crystal	symmetry	case	experimental value	method	remark	result
AlIn<sub>3</sub>NP<sub>2</sub>As	Pm, no. 6	-	-	MACE-MPA-0 (machine-learned potential)	-	mean atomic volume 22.0 Å^3/atom
HfSnS<sub>2</sub>Te<sub>2</sub>	P3m1, no. 156	-	-	r2SCAN meta-GGA	-	N(E) within ~0.2 eV of E<sub>F</sub> 0.176 states/eV per atom
GaAl<sub>3</sub>N<sub>3</sub>As	P3m1, no. 156	under biaxial strain of -2.4% in the (0001) plane, other dimensions fixed	-	r2SCAN meta-GGA	-	N(E) within ~0.2 eV of E<sub>F</sub> 0.150 states/eV per atom; average in-plane stress (σ<sub>xx</sub> + σ<sub>yy</sub>)/2 (tensile > 0) -8.405 GPa
SrPtO<sub>3</sub>	Cmcm, no. 63	-	-	GW (G0W0@HSE06)	-	calculated minimum direct energy gap 3.267 eV
MgHfN<sub>2</sub>	R-3m, no. 166	pressure: 2.5 GPa	-	HSE06 hybrid DFT	-	calculated E<sub>gap</sub> 2.22 eV
Cs2SeI4	I4/mmm	-	-	r2SCAN meta-GGA	doubtful	hole effective mass (harmonic mean over directions) 6.005 m_e
CaZn<sub>2</sub>	Imma, no. 74	-	-	HISS	-	N(E) within ~0.2 eV of E<sub>F</sub> 0.389 states/eV per atom
GdTeF	P4/nmm, no. 129	-	-	SevenNet-l3i5+D3(BJ) (machine-learned potential)	-	K<sub>0</sub> 83 GPa
Ca<sub>4</sub>ZnSe<sub>5</sub>	I-4m2, no. 119	-	-	SevenNet-l3i5 (machine-learned potential)	without LO-TO splitting	highest Γ-point phonon frequency 251 1/cm
Ti<sub>2</sub>Te<sub>5</sub>Se	Pm, no. 6	-	-	r2SCAN+D3(BJ)	-	N(E) within ~0.4 eV of E<sub>F</sub> 0.306 states/eV per atom; max. Γ phonon freq. (computed cell) 278.6 1/cm; enthalpy of mixing ΔH<sub>mix</sub> from the P21/m end members TiSe<sub>3</sub> and TiTe<sub>3</sub> 2.929 meV/atom
zinc oxide	P3m1, no. 156	+1.2% equibiaxial strain in (0001)	unstrained ZnO (P63mc): volume 11.90 Å³/atom (298 K, diffraction)	GGA-PBEsol	-	mean atomic volume 11.9 Å^3/atom
In<sub>6</sub>As<sub>5</sub>N	P31m, no. 157	-	-	r2SCAN meta-GGA	-	mean atomic volume 25.8 Å^3/atom
rock-salt ZrC	Fm-3m	-	volume 12.98 Å³/atom (298 K, diffraction)	r2SCAN meta-GGA	-	mean atomic volume 13.1 Å^3/atom
Mg<sub>6</sub>SnPbNF	F-43m, no. 216	-	-	GGA-PBEsol	-	G<sub>VRH</sub> 33.30 GPa; Young's modulus (Voigt–Reuss–Hill average) 84.56 GPa; elastic constant C<sub>11</sub> 104.5 GPa; elastic constant C<sub>12</sub> 39.50 GPa; elastic constant C<sub>44</sub> 33.83 GPa; ν (Hill average) 0.270
W<sub>4</sub>Ti<sub>3</sub>	R3m, no. 160	-	-	MACE-MPA-0 (machine-learned potential)	-	elastic constant C<sub>44</sub> 71.65 GPa; ν (Hill average) 0.341; isotropic aggregate V<sub>P</sub> 4.723 km s⁻¹; shear sound speed (polycrystalline) 2.320 km s⁻¹; elastic-constant Debye temperature T<sub>D</sub> 306.9 K
Rb2LaBiS4	P2/m	-	-	HSE06 hybrid DFT	-	hole effective mass (harmonic mean over directions) 0.664 m_e
MoV4	I4/m	-	-	GGA-PBEsol	-	minimum optical phonon frequency ω<sub>min</sub> at the Γ point (imaginary modes negative) 202.8 1/cm
InGaS<sub>2</sub>	I4/mcm, no. 140	-	-	r2SCAN meta-GGA	-	N(E) within ~0.2 eV of E<sub>F</sub> 0.046 states/eV per atom; G<sub>VRH</sub> 26.78 GPa; Young's modulus (Voigt–Reuss–Hill average) 65.49 GPa; elastic constant C<sub>11</sub> 71.59 GPa; elastic constant C<sub>12</sub> 24.56 GPa; elastic constant C<sub>13</sub> 12.04 GPa
Pb<sub>2</sub>CuZnO<sub>4</sub>	P4/mmm, no. 123	-	-	GGA-PBEsol	-	heat of formation -0.87 eV per atom
Zr<sub>3</sub>Te<sub>4</sub>	R-3m, no. 166	-	-	vdW-DF-C09	-	N(E) within ~0.2 eV of E<sub>F</sub> 0.751 states/eV per atom
Cd<sub>3</sub>ZnS<sub>2</sub>Te<sub>2</sub>	P3m1, no. 156	pressure: 6 GPa	-	HSE06 hybrid DFT	-	mean atomic volume 26.0 Å^3/atom
AgAlSn	F-43m, no. 216	-	-	PET-OMat-S (machine-learned potential)	-	K<sub>0</sub> 64 GPa
Te	P3121	-	highest zone-centre phonon 141 cm⁻¹ (Raman at room temperature)	PBEsol+D3(BJ)	doubtful: it relaxed to a cell whose proportions differ from the given one's by over 8%; without LO-TO splitting	highest Γ-point phonon frequency 128 1/cm
Pb<sub>3</sub>CdSe<sub>2</sub>Te<sub>2</sub>	R3m, no. 160	-	-	HSE06 hybrid DFT	-	mean atomic volume 30.2 Å^3/atom